DFT results

| crystal | symmetry | system | method | remark | result | expt. |
|---|---|---|---|---|---|---|
| GeSb2Sn | I-42d | Bi-for-Sn substitution, 25% Bi substitution | DFT (LDA) | doubtful: the k-mesh, or the interpolation on it, may be too coarse | D(E) averaged from about 0.4 eV below to about 0.4 eV above EF 0.484 states/eV per atom | - |
| cubic spinel zinc aluminum sulfide | - | neutral Zn vacancy defect, 28 atoms per supercell, pure elements as reference | DFT-PBE | - | defect formation enthalpy ΔHf 3.7 eV | - |
| orthorhombic nickel monogermanide | Pnma | (010) slab, 3.5 Å thick | DFT-PBE | - | mean NN distance 2.390 Å; film thickness t from the outermost nuclear positions 2.658 Å; shortest interatomic distance 2.390 Å | - |
| Li2HfF6 (lithium hexafluorohafnate) | P-31m | neutral Li vacancy defect, 27 atoms per supercell, pure elements as reference | MACE-MPA-0 (machine-learned potential) | - | defect formation enthalpy ΔHf 5.6 eV | - |
| Cd4S3Se | P3m1 | (11-20) slab, 10.6 Å thick | DFT (r2SCAN) | - | conduction band minimum below the vacuum level 4.2 eV | - |
| Al4AsBi2P | Pm | - | DFT (LDA) | - | enthalpy of mixing ΔH_mix from the R3m end members Al2AsBi and Al2PBi 1.340 meV per atom | - |
| PtNiSi2 | Pmn21 | (100) surface, 5.2 Å film | DFT (LDA) | doubtful: it includes the strain energy of another functional's geometry | γ_surf 1.9 J m-2 | - |
| Ge2N4Si | P2_1/m | (010) slab, 7.6 Å thick | DFT (LDA) | - | IP 6.2 eV | - |
| CGeSi2 | P3m1 | - | DFT-PBEsol | - | D(E) averaged from about 0.4 eV below to about 0.4 eV above EF 0.147 states/eV per atom | - |
| HO2Sc | Cmc2_1 | sheet, 3 ML | rev-vdW-DF2 | - | IP 5.5 eV | - |
| Pb2STe | C2/m | (010) surface, 17.6 Å film | DFT-PBE | doubtful: it includes the strain energy of another functional's geometry | γ_surf 0.2 J m-2 | - |
| hcp cobalt metal | P6_3/mmc | (0001) slab, 13.9 Å thick | DFT-PBEsol | - | magnetic moment 1.6 μB/atom | - |
| AlAsGa2P2 | P3m1 | (11-20) slab, 9.8 Å thick | PBE0@PBE | - | calculated energy gap 2.1 eV | - |
| 2H-molybdenum(IV) sulfide | - | As-for-S substitution, biaxial ε∥ = +0.75% on (0001), doping level 1/16 | vdW-DF-cx | doubtful: it includes the strain energy of another functional's geometry | energy of substitution 2.0 eV | - |
| Nb2P3Ta | P-6m2 | neutral P on the Nb site, 24 atoms/cell | DFT-PBE | - | average outward movement of the atoms coordinating the defect site 0.029 Å; maximum atomic displacement in the host lattice 0.077 Å | - |
| Ge3O8Si | Pmmm | - | MACE-MPA-0+D3(BJ) (machine-learned potential) | - | formation energy -2.1 eV atom⁻¹ | - |
| Al4GeO8 | C2/m | (001) slab, 7.6 Å thick | PBE+D3 | - | IP 6.6 eV | - |
| GaS (gallium monosulfide) | R-3m | sheet, 2 ML | rev-vdW-DF2 | - | calculated energy gap 1.9 eV | GaS (3-layer polytype, R-3m): band gap = 2.55 eV (film, room-temperature photoluminescence) |
| PbS2Sn | R-3m | (10-10) slab, 5.9 Å thick | DFT-PBE | - | conduction band minimum below the vacuum level 3.8 eV | - |
| Nb3S4 | P6_3/m | (0001) slab, 6.7 Å thick | r2SCAN+SOC | doubtful: it includes the strain energy of another functional's geometry | γ_surf 1.1 J m-2 | - |
| Co3CuNi2Rh2 | Fmm2 | - | PET-OMat-S (machine-learned potential) | - | bulk modulus K 180 GPa | - |
| HgSeTeZn | R3m | neutral Se on the Hg site, 28 atoms/cell | DFT-PBEsol | - | average outward movement of the atoms coordinating the defect site -0.094 Å; maximum atomic displacement in the host lattice 0.977 Å | - |
| GeSi3 | P3m1 | Al-for-Si substitution (next to 1 Ge and 3 Si), substitution level 1/27 | LAK | - | calculated largest spacing between adjacent energy levels near the Fermi level 0.889 eV; calculated HOMO-LUMO energy gap ΔEHL 0.000 eV | - |
| Zintl phase sodium thallide | - | (001) slab, 13.4 Å thick | DFT-PBE | - | vacuum work function 3.0 eV | - |